Within HSE06, In2Al3As4Sb (space group Imm2) (on the lattice of Ga2Al3As4Sb) is found to have a calculated band gap of 1.53 eV.

Ni₅Co (space group P-62m) (+2% biaxial strain in the (0001) plane) was studied in PBEsol+DMFT, where its largest lasting moment of a d shell in the paramagnet equals 1.316 μB, its largest instantaneous moment of a d shell equals 1.773 μB and its mass enhancement of the quasiparticles equals 2.550.

Within rev-vdW-DF2, BiAuCa (space group P6₃/mmc) is found to have a bulk modulus of 47 GPa.

Within r2SCAN, InAlCu₄Sc₆ (space group Pmmm) is found to have a density of 5.021 g/cm³ and a mean distance to the nearest neighbour of 2.831 Å.

ZnHg₃Cd₂Te₆ (space group Cm) (at 4 GPa) was studied in HSE06, where its calculated band gap equals 0.91 eV.

Within HSE06, NbAs (space group I41md) (+1.12% shear strain between [001] and [110]) is found to have an energy relative to the unstrained cell of 0.432 meV/atom and a shear stress of 0.792 GPa.

Within r2SCAN+rVV10, SiH₄ (silicon tetrahydride) (space group I-43m) (-1.6% biaxial strain in the (111) plane) is found to have an energy relative to the unstrained cell of 0.644 meV/atom and a mean in-plane stress, positive in tension of -0.252 GPa.

Within GW (G0W0@HSE06), Li₆PO₅I (space group F-43m) (+2% biaxial strain in the (001) plane) is found to have a calculated smallest direct gap of 8.188 eV.

Within r2SCAN, Ga₆N₂P₃As (space group P3m1) is found to have a formation energy of -0.29 eV per atom.

TiZr₂SrBa₂O₉ (space group P-3m1) (on the lattice of Ba2SrZr2PbO9) was studied in SCAN, where its hole mass (harmonic mean over directions) equals 1.317 m_e.

Within r2SCAN, Al₂₃Ta₄ (space group P6₃/mmc) is found to have a volume of 17.1 Å³ per atom.

Measurements on AuRbI4O12 (C2) find a volume of 16.34 Å³/atom (293 K, diffraction). AuRbI₄O₁₂ (space group C2) was studied in PBEsol, where its volume equals 16.0 Å³ per atom.

Within r2SCAN, Ag₂CoY₃ (space group P4/mmm) is found to have an elastic constant C13 of 54.49 GPa, an elastic constant C33 of 113.2 GPa, an elastic constant C44 of 36.66 GPa, a largest spin moment on one atom of 1.532 μB, a Poisson's ratio (Hill average) of 0.294 and a longitudinal speed of sound in a polycrystal of 4.211 km/s.

Within r2SCAN+D3(BJ), XeC2O4F2 (space group C2/m) (-4.5% biaxial strain in the (100) plane) is found to have a volume of 16.0 Å³ per atom.

W₈SiC₃ (space group R-3m) was studied in rMS-RPBEl, where its formation energy equals 0.36 eV per atom.

Within rVV10, C24H18N6 (space group P-1) (at 1.5 GPa) (remark: doubtful: the cell isn't fully relaxed; without LO-TO splitting) is found to have a highest zone-center phonon frequency of 3199 cm⁻¹.

Within r2SCAN+D4, C₉H₅N (space group P-1) (remark: doubtful) is found to have a mean electron effective mass of 2.12 electron masses.

Ga₂CuIr₂CrHf₂ (space group P-4m2) was studied in LDA, where its net magnetic moment equals 0.17 μB per atom.

Within HSE06@PBE, ZnHgCd₂S₄ (space group Pm) is found to have a calculated band gap of 1.72 eV.

Al₂Ag₆Ni₃Ir (space group P3m1) was studied in r2SCAN, where its density equals 9.979 g/cm³, its mean distance to the nearest neighbour equals 2.578 Å, its lattice constant a equals 4.318 Å, its lattice constant c equals 11.02 Å and its mean distance from the Ag site to its first shell of neighbours equals 2.855 Å.

Al₃Ni₃Co₂ (space group P4/mmm) was studied in PBEsol+DMFT, where its calculated band gap equals 0.00 eV.

ZrBiLaPbO₆ (space group R3) was studied in vdW-DF-cx, where its calculated smallest direct gap equals 2.739 eV.

Within r2SCAN, Al₂SnGeP₄ (space group Fmm2) is found to have a lattice constant a of 7.714 Å, a lattice constant b of 9.130 Å, a lattice constant c of 9.663 Å, a density of 3.604 g/cm³ and a mean distance to the nearest neighbour of 2.378 Å.

Within HISS, V2Au (space group C2/m) is found to have a calculated band gap of 0.00 eV.

Rb2KAg3Sb2 (space group R-3m) (+1% biaxial strain in the (10-10) plane) was studied in r2SCAN (remark: doubtful), where its hole mass (harmonic mean over directions) equals 0.733 m_e.

PtPdMnO₆ (space group P-31m) was studied in rMGGAC (remark: not the ground state), where its largest spin moment on one atom equals 3.093 μB.

Within HSE06+D3, C₂H₆Se₆ (space group P2₁/c) is found to have a shortest distance from C to its first shell of neighbours of 1.461 Å and a longest distance from C to its first shell of neighbours of 1.461 Å.

Within HSEsol, Zr6RuGa2 (space group P-62m) is found to have a calculated band gap of 0.00 eV.

Al₄CuCoNb₂ (space group R-3m) was studied in r2SCAN, where its density equals 5.958 g/cm³, its mean distance to the nearest neighbour equals 2.509 Å, its lattice constant a equals 4.405 Å, its lattice constant c equals 20.71 Å and its mean distance from the Nb site to its 14 nearest neighbours equals 2.864 Å.

Within EAM (force field), CuAg₇ (space group P4/mmm) (+1% biaxial strain in the (110) plane) is found to have a volume of 16.5 Å³ per atom.

Al₄Ga₂P₅As (space group P3m1) (-3% biaxial strain in the (0001) plane) was studied in PBEsol, where its volume equals 19.8 Å³ per atom.

Within HSE06, Ga₃Zn₄CuY₂ (space group P-4m2) is found to have a density of states within about 0.2 eV of the Fermi level of 0.280 states/eV per atom.